{"compound": "WZ aluminium arsenide", "method": "HSE06@PBE", "computed Eg (direct) [eV]": 2.505, "lab value": "AlAs (zincblende, F-43m): smallest direct gap 3.02 eV (300 K, earlier measurement quoted from literature)"}
{"compound": "WTi3O8", "space_group": "C222", "method": "SevenNet-l3i5 (machine-learned potential)", "wavenumber of the lowest-lying optical phonon at the Brillouin zone centre (negative if imaginary) [cm-1]": 73.05}
{"compound": "monoclinic Ga2ScYN4", "space_group": "Cm", "method": "SevenNet-0 (machine-learned potential)", "cell volume per atom [Å³/atom]": 11.7}
{"compound": "Ti2Cl3Br3", "system": "sheet", "method": "PET-OMat-S (machine-learned potential)", "wavenumber of the lowest-lying optical phonon at the Brillouin zone centre (negative if imaginary) [cm-1]": 16.46}
{"compound": "double perovskite TaScBa2O6", "space_group": "Fm-3m", "system": "P4/mmm configuration, 100% heteroatomic pairs", "method": "DFT (PBE)", "remark": "doubtful: it includes the strain energy of another functional's geometry", "energy difference ΔE with respect to the Pmm2 ordered configuration [meV per atom]": -59.68}
{"compound": "cubic Sn2Au", "space_group": "Fm-3m", "method": "PET-MAD-S 1.6 (machine-learned potential)", "wavenumber of the lowest-lying optical phonon at the Brillouin zone centre (negative if imaginary) [cm-1]": 109.2}
{"compound": "monoclinic Sn2CGe", "space_group": "Pm", "system": "under 6 GPa pressure", "method": "DFT (PBEsol)", "distance from germanium to the furthest atom in its first coordination sphere [Å]": 2.134, "relative volume variation [%]": -7.298}
{"compound": "orthorhombic ZnCd4Se2Te3", "space_group": "Imm2", "method": "Stillinger-Weber (force field)", "Voigt–Reuss–Hill shear modulus [GPa]": 23.19, "modulus of elasticity (Hill average) [GPa]": 59.97, "νH": 0.293, "vL (polycrystal) [km s⁻¹]": 3.696, "transverse elastic wave velocity in the polycrystal [km s⁻¹]": 2.000, "Debye characteristic temperature from elastic data [K]": 213.3}
{"compound": "Li2TaVO6", "space_group": "R3", "system": "+1% uniaxial strain along [0001]", "method": "DFT (PBE)", "cell volume per atom [Å³/atom]": 10.4}
{"compound": "Hg", "space_group": "P6/mmm", "system": "+0.8% uniaxial strain along [0001]", "method": "r2SCAN meta-GGA", "computed electronic band gap [eV]": 0.00, "lab value": "unstrained Hg (solid, R-3m): band gap 0 eV (a metal, no gap)"}
{"compound": "cubic ReMgSrBaO6", "space_group": "F-43m", "method": "DFT (PBE)", "cell volume per atom [Å³/atom]": 13.2}
{"compound": "Sc2GaAlO6", "space_group": "Cm", "system": "-1.5% uniaxial strain along [100]", "method": "SevenNet-0 (machine-learned potential)", "cell volume per atom [Å³/atom]": 11.2}
{"compound": "diantimony triselenide", "system": "nanosheet, lattice fixed to that of Sb2S3", "method": "PW91", "computed Eg (direct) [eV]": 1.050}
{"compound": "BaAu2PbO4", "space_group": "C2/m", "system": "+1.5% biaxial strain in the (001) plane", "method": "MACE-MPA-0 (machine-learned potential)", "energy relative to the unstrained structure [meV per atom]": 1.152, "average in-plane normal stress (+ tensile, − compressive) [GPa]": 0.654}
{"compound": "trigonal AuKBr2", "space_group": "P-3m1", "method": "optB88-vdW", "directionally averaged hole effective mass (harmonic mean) [m_0]": 1.003}
{"compound": "CaGa2", "space_group": "I41/amd", "method": "PET-MAD-S 1.6 (machine-learned potential)", "total energy with respect to the R-3m structure [meV per atom]": -143.0}
{"compound": "rhombohedral HfSiC2", "space_group": "R3m", "method": "PET-MAD-S 1.6 (machine-learned potential)", "c44 [GPa]": 31.76, "νH": 0.325, "vL (polycrystal) [km s⁻¹]": 5.747, "transverse elastic wave velocity in the polycrystal [km s⁻¹]": 2.927, "Debye characteristic temperature from elastic data [K]": 414.2}
{"compound": "rhombohedral Cu4Co3", "space_group": "R-3m", "system": "under biaxial strain of +1% in the (0001) plane", "method": "MEAM (force field)", "cell volume per atom [Å³/atom]": 11.7}
{"compound": "tetragonal PtLa2O4", "space_group": "I4/mmm", "system": "under 2 GPa pressure", "method": "MACE-MPA-0 (machine-learned potential)", "cell volume per atom [Å³/atom]": 15.3}
{"compound": "monoclinic GaIn4P5", "space_group": "Cm", "method": "DFT-LDA", "cell volume per atom [Å³/atom]": 23.7}
{"compound": "rhombohedral AgGdS2", "space_group": "R3m", "method": "DFT-LDA", "total magnetic moment per atom [μB/atom]": 1.75}
{"compound": "V2S2SeTe", "space_group": "P3m1", "method": "rev-vdW-DF2", "formation energy from the elements [eV/atom]": -0.76}
{"compound": "Li2ZnSnS4", "space_group": "I-4", "method": "DFT (PBE)", "formation energy from the elements [eV/atom]": -0.92}
{"compound": "monoclinic Mn3RuO8", "space_group": "Pm", "system": "+1.6% [100] uniaxial strain, lateral dimensions fixed", "method": "MS2", "remark": "not the ground state", "D(E) averaged from about 0.4 eV below to about 0.4 eV above EF [states/eV per atom]": 0.170, "near-EF spin polarization [%]": -0.93, "largest local magnetic moment (spin contribution) [μ_B]": 2.713}